Calculated properties

Calculations on SnTe2 (P63mc) (+3% uniaxial strain parallel to [0001]) with DFT (LDA) yield a density of states within about 0.2 eV of the Fermi energy of 0.529 states/eV per atom.
Calculations on Pb5S2SeTe2 (C2/m) with DFT-r2SCAN yield an enthalpy of formation of -0.6 eV per atom.
Calculations on YMn2Sn2 (I4/mmm) with DFT-r2SCAN (remark: not the ground state) yield a net spin moment of 1.6 μB/atom.
Calculations on FeS (P-6m2) (at 12 GPa) with DFT-PBEsol (remark: not the ground state) yield a volume of 12 Å3/atom. When FeS (P-62c) at ambient pressure is measured, the volume is 15.10 Å³/atom (diffraction).
With PET-OMat-S (machine-learned potential), we obtain for Rb2NiBrCl2I (Amm2) a K_0 of 10 GPa.
With DFT-PBEsol, we obtain for Sr2BiI (P4/mmm) (remark: without LO-TO splitting) a highest optical phonon frequency at Γ of 129 cm^-1.
With DFT-HSE06, we obtain for CuMoO4-III (ε_biax = +2% in the (001) plane) a highest spin magnetic moment among all atomic sites of 0.757 Bohr magnetons.
With DFT-r2SCAN, we obtain for PtCu2Al4 (C2/m) a mean bond length between the Pt site and its 12 nearest neighbours of 2.736 Å.
With r²SCAN+SOC, we obtain for Ag2Zn3Tl3 (R32) a volume of 21 Å3/atom.
Calculations on Sb8Se5STe6 (Cm) (+1.5% uniaxial strain parallel to [100]) with MACE-MPA-0+D3(BJ) (machine-learned potential) yield a volume of 29 Å3/atom.
Calculations on RuCu3Al3 (R3m) with AM05 yield a density of states within about 0.2 eV of the Fermi energy of 0.554 states/eV per atom.
Calculations on wurtzite-stannite Ag2HgSnSe4 (+2% uniaxial strain parallel to [001]) with DFT-HSE06 yield a computed direct gap E_g,dir of 0.448 eV.
With DFT-HSE06, we obtain for Ba2ZnAsBi (P21/m) (-2% biaxial strain in the (010) plane) a longest Bi bond length in the first coordination shell of 2.801 Å and an out-of-plane strain ε_⊥ for the (010) orientation of 1.010 %.
With DFT-r2SCAN, we obtain for Ta2Ag9Ni (P4/mmm) an a of 4.119 Å, a unit cell dimension c of 12.03 Å, a mass density of 11.32 g/cm³ and a mean nearest-neighbour distance of 2.848 Å.
Calculations on ordered Ca3As1.5P0.5 (Cm) (in the Sr6As3P lattice) with r²SCAN0 yield a computed energy band gap of 2.2 eV.
With MACE-MPA-0 (machine-learned potential), we obtain for LuSnO (P4/nmm) a modulus of rigidity (Hill average) of 26.86 GPa, an E_Hill of 71.93 GPa, an elastic stiffness coefficient c11 of 112.9 GPa, an elastic stiffness coefficient c12 of 40.90 GPa, an elastic stiffness coefficient c13 of 59.53 GPa and an elastic stiffness coefficient c33 of 133.1 GPa.
Calculations on VMoSi3C5 (P3m1) with RPA@r²SCAN yield an enthalpy of formation of 0.0 eV per atom.
Calculations on Ag6PNbS8 (P-4m2) with DFT-r2SCAN yield a volume of 30 Å3/atom.
Calculations on CrBiTe2 (R-3m) with SevenNet-l3i5 (machine-learned potential) yield a K_0 of 46 GPa.
With DFT-PBEsol, we obtain for Cu4AlGa3O8 (P1) an enthalpy of formation of -1.4 eV per atom.
Calculations on CH8N4O4S (P-1) (at 1 GPa) with HSE06+D3(BJ) (remark: doubtful) yield a hole effective mass m_h* harmonically averaged over directions of 4.669 mₑ.
With DFT-HSE06, we obtain for vacancy-ordered double perovskite Rb2SeBr6 (Fm-3m) (at 4 GPa) an a of 10.07 Å, a mass density of 4.741 g/cm³, a mean nearest-neighbour distance of 2.755 Å, a min. Rb–1NN distance of 3.561 Å, a longest Rb bond length in the first coordination shell of 3.561 Å and a volume strain ε_V of -17.89 %.
Calculations on MoCo3Si5 (I-4m2) with GFN1-xTB (tight binding) yield a volume of 14 Å3/atom.
Calculations on chalcopyrite CuGaS2 (I-42d) with DFT-HSE06 (remark: doubtful: two programs disagree under PBEsol) yield a computed energy band gap of 2.2 eV. As measured, CuGaS2 (I-42d) has a band gap of 2.4 eV.